- BaBrI (F-43m, No. 216), at 8 GPa: DFT-HSE06 calculated smallest direct gap 5.044 eV [experimental value: BaBrI (Pnma) at ambient pressure: optical gap = 5.35 eV (exciton peak in VUV luminescence excitation spectrum)]
- TaWMoN3 (R3, No. 146): PET-MAD-S 1.6 (machine-learned potential) polycrystalline shear modulus in the Voigt-Reuss-Hill approximation 141.5 GPa, Hill Young's modulus EH 364.1 GPa, elastic stiffness c11 476.1 GPa, elastic stiffness c12 187.2 GPa, elastic stiffness c13 172.1 GPa, elastic stiffness c33 549.3 GPa